MgSc2S4 thiospinel: calculated and measured properties

### Volume
| source | value | notes |
|---|---|---|
| r2SCAN+D3 | 21.32 Å³/atom | calculated |
| MACE-MPA-0 (machine-learned potential) | 21.98 Å³/atom | calculated |
| the RPA on the volume (on r2SCAN's orbitals) | 21.36 Å³/atom | calculated |
| PET-OMAD-S (machine-learned potential) | 21.15 Å³/atom | calculated |
| WC | 21.39 Å³/atom | calculated |
| GGA-PBE | 21.82 Å³/atom | calculated |
| GGA-PBEsol | 21.17 Å³/atom | calculated |
| PET-MAD-S 1.6+D3(BJ) (machine-learned potential) | 21.3 Å³/atom | calculated |
| r2SCAN meta-GGA | 21.65 Å³/atom | calculated |
| PET-MAD-S 1.6 (machine-learned potential) | 21.65 Å³/atom | calculated |
| r2SCAN+rVV10 | 21.44 Å³/atom | calculated |
| HSEsol | 21.12 Å³/atom | calculated |
| PET-OMat-S (machine-learned potential) | 21.9 Å³/atom | calculated |
| DFT-LDA | 20.62 Å³/atom | calculated |
| expt. | 21.43 Å³/atom | diffraction |

### Lattice constant a
| source | value | notes |
|---|---|---|
| GGA-PBEsol | 10.58 Å | calculated |
| r2SCAN meta-GGA | 10.66 Å | calculated |
| expt. | 10.627 Å | diffraction |
| expt. | 10.63 Å | spinel |

### Band gap
| source | value | notes |
|---|---|---|
| r2SCAN meta-GGA | 1.99 eV | calculated |
| DFT-LDA | 1.37 eV | calculated |
| GGA-PBEsol | 1.45 eV | calculated |
| mBJ | 2.51 eV | calculated |
| PBE0 | 3.32 eV | calculated |
| WC | 1.44 eV | calculated |
| GGA-PBE | 1.56 eV | calculated |
| rVV10 | 1.52 eV | calculated |
| GW (G₀W₀@r2SCAN) | 3.38 eV | calculated |
| GLLB-SC | 3.32 eV | calculated |
| r2SCAN+rVV10 | 1.96 eV | calculated |
| LAK | 2.27 eV | calculated |
| HSE06 hybrid DFT | 2.62 eV | calculated |
| HSEsol | 2.53 eV | calculated |
| expt. | 3.0 eV | powder, 300 K, optical |